Q: What does r2SCAN give for a neutral Hf vacancy in HfZrTi2N4 (C2/m) (32-atom cell, from the pure elements)?
A: The formation energy E<sub>f</sub> is 2.08 eV.

Task: estimate the PBE result for the (110) surface of B2 NiAl (Pm-3m) (18.2 Å film).
Answer: calculated electronic band gap 0.00 eV
Experiment gives bulk NiAl (CsCl structure, Pm-3m) a band gap of 0 eV (metallic, no gap).

Q: What does PBE give for the (10-10) surface of PtSb2 (P-3m1) (13.8 Å film)?
A: The calculated electronic band gap is 0.00 eV.
In the lab, bulk PtSb2 (Pa-3) shows a band gap of 0.1 eV (indirect, approximate, optical absorption).

Q: What does PBE+D3(BJ) give for a two-dimensional crystal of W<sub>3</sub>MoS<sub>8</sub> (R3m) (2L) (remark: doubtful)?
A: The electron affinity χ is 3.96 eV.

Task: estimate the r2SCAN+D4 result for a two-dimensional crystal of BiSbTe<sub>3</sub> (R3m) (1L) (remark: doubtful).
Answer: electron affinity χ 4.25 eV

Task: estimate the HSE06@PBE result for a two-dimensional crystal of ZrHf<sub>3</sub>S<sub>8</sub> (P2/m) (1L).
Answer: IP 6.91 eV

Task: estimate the PBEsol result for Fe<sub>6</sub>AsP<sub>2</sub> (P-6) (remark: doubtful: it includes the strain energy of another functional's geometry).
Answer: alloy formation enthalpy from the P-62m parent compounds Fe<sub>2</sub>P and Fe<sub>2</sub>As -14.90 meV/atom

Task: estimate the r2SCAN result for a neutral vanadium vacancy (Vac<sub>V</sub>) in VTa<sub>2</sub>B<sub>6</sub> (R-3m) (vs. pure elements, 36 atoms/cell).
Answer: formation energy E<sub>f</sub> 0.78 eV

Task: estimate the PBE+D3(BJ) result for a two-dimensional crystal of GaInS<sub>2</sub> (P-3m1) (1L) (remark: doubtful).
Answer: IP 6.26 eV

Q: What does PBEsol give for W2MoSi5Ge (C2)?
A: The V/N is 13.5 A^3/atom.

Q: What does r2SCAN give for a rock-salt silver chloride(001) slab (d<sub>slab</sub> = 16.3 Å) (remark: doubtful: it includes the strain energy of another functional's geometry)?
A: The γ<sub>surf</sub> is 0.19 J m-2.

Task: estimate the r2SCAN result for a neutral cobalt vacancy (V<sub>Co</sub>) in Al<sub>3</sub>NiCoIr (P4mm) (periodic cell with 24 atoms).
Answer: density of states N(E) averaged over approximately E<sub>F</sub> ± 0.4 eV 0.324 states/eV per atom, spin polarization around the Fermi energy 3.30 %, cell spin magnetic moment 2.077 Bohr magnetons and maximum site-projected spin moment 0.703 Bohr magnetons

Task: estimate the PBE result for Ga<sub>9</sub>In<sub>2</sub>YN<sub>12</sub> (P1).
Answer: formation energy per atom -0.37 eV/atom

Task: estimate the PBE0@PBE result for a two-dimensional crystal of Hf<sub>2</sub>Se<sub>3</sub>S (Cm) (3L).
Answer: calculated electronic band gap 1.87 eV
As measured, bulk Hf2Se3S (alloy, P-3m1) has a band gap of 1.35 eV (300 K, optical absorption edge).

Task: estimate the PBEsol result for an Al<sub>2</sub>AsSb(11-20) slab (R3m) (d<sub>slab</sub> = 4.2 Å).
Answer: ⟨d<sub>NN</sub>⟩ 2.465 Å, vertical distance between the film's topmost and bottommost nuclei 2.915 Å and shortest nearest-neighbor distance 2.404 Å

Q: What does PBEsol give for dhcp Al (P63/mmc)?
A: The density of states N(E) averaged over approximately E<sub>F</sub> ± 0.2 eV is 0.407 states/eV per atom and the Fermi velocity averaged over the Fermi surface is 12.66 10⁵ m/s.

Task: estimate the PET-MAD-S 1.6 (machine-learned potential) result for a neutral La vacancy in LaIrGe3 (I4mm) (25-atom cell, from the pure elements).
Answer: formation energy E<sub>f</sub> 4.19 eV

Task: estimate the PBEsol result for a MnP-type palladium monosilicide(010) slab (Pnma) (d<sub>slab</sub> = 3.4 Å).
Answer: ⟨d<sub>NN</sub>⟩ 2.329 Å, vertical distance between the film's topmost and bottommost nuclei 1.478 Å and shortest nearest-neighbor distance 2.329 Å

Q: What does PBEsol give for an InSc<sub>2</sub>YN<sub>4</sub>(100) slab (I4/mmm) (d<sub>slab</sub> = 11.6 Å)?
A: The electron affinity χ is 2.92 eV.

Q: What does PET-OMat-S+D3(BJ) (machine-learned potential) give for a two-dimensional crystal of In<sub>2</sub>Te<sub>5</sub> (diindium pentatelluride) (Cmc2<sub>1</sub>) (1L)?
A: The cleavage energy is 0.35 J m-2.

Q: What does r2SCAN give for Sb substituting for Sn in Hf2CSn MAX phase (P63/mmc) (1 in 8)?
A: The a-axis length is 3.337 Å, the length of lattice vector c is 14.32 Å, the mean dopant-site bond length (CN = 12) is 3.192 Å and the volume change per atom is -0.011 %.

Q: What does r2SCAN give for Au substituting for Zn in Cu2ZnGeTe4 (I-42m) (1 in 4)?
A: The a-axis length is 6.026 Å, the length of lattice vector c is 12.00 Å, the mean dopant-site bond length (CN = 4) is 2.704 Å and the volume change per atom is 0.080 %.

Task: estimate the r2SCAN result for P substituting for N (site 1 of 2) in Hf4CN3 (R-3m) (1 in 12) (remark: doubtful).
Answer: ΔE<sub>sub</sub> 3.41 eV

Task: estimate the PBE+D3(BJ) result for the (100) face of Mg3SSeTe (Imm2) (4.3 Å slab) (remark: doubtful: the cells may differ in a second way, such as a distortion that only some of them made, so their differences needn't come from the stated change).
Answer: electron affinity χ 2.69 eV

Q: What does WC give for the (100) surface of Ti2SiGe (C2/m) (8.7 Å film)?
A: The vacuum work function is 3.74 eV.

Task: estimate the HSE06 result for the (110) surface of α-CsCl (Pm-3m) (11.2 Å film).
Answer: electron affinity χ 0.92 eV

Q: What does r2SCAN give for Zr<sub>3</sub>Hf<sub>3</sub>Si<sub>2</sub>O<sub>16</sub> (F222)?
A: The alloy formation enthalpy from the P-43m parent compounds Zr<sub>3</sub>SiO<sub>8</sub> and Hf<sub>3</sub>SiO<sub>8</sub> is 0.818 meV/atom.

Task: estimate the PBE result for AuPt (P4/mmm).
Answer: bulk elastic modulus 190 GPa

Q: What does revPBE give for a WTiO<sub>5</sub>(100) slab (Pmn2<sub>1</sub>) (d<sub>slab</sub> = 5.7 Å)?
A: The electron affinity χ is 4.98 eV.

Task: estimate the LDA result for a neutral indium vacancy (V<sub>In</sub>) (site 1 of 2) in defect chalcopyrite zinc indium selenide (vs. pure elements, 35 atoms/cell) (remark: doubtful: it includes the strain energy of another functional's geometry).
Answer: formation energy E<sub>f</sub> 4.06 eV

Task: estimate the PBEsol result for a Li<sub>2</sub>Si(11-20) slab (R-3m) (d<sub>slab</sub> = 6.5 Å).
Answer: ⟨d<sub>NN</sub>⟩ 2.474 Å, vertical distance between the film's topmost and bottommost nuclei 4.379 Å and shortest nearest-neighbor distance 2.238 Å

Q: What does LDA give for a two-dimensional crystal of MnPS<sub>3</sub> (manganese phosphorus trisulfide) (C2/m) (2L) (remark: not the ground state)?
A: The magnetic moment per atom is 0.97 μB per atom.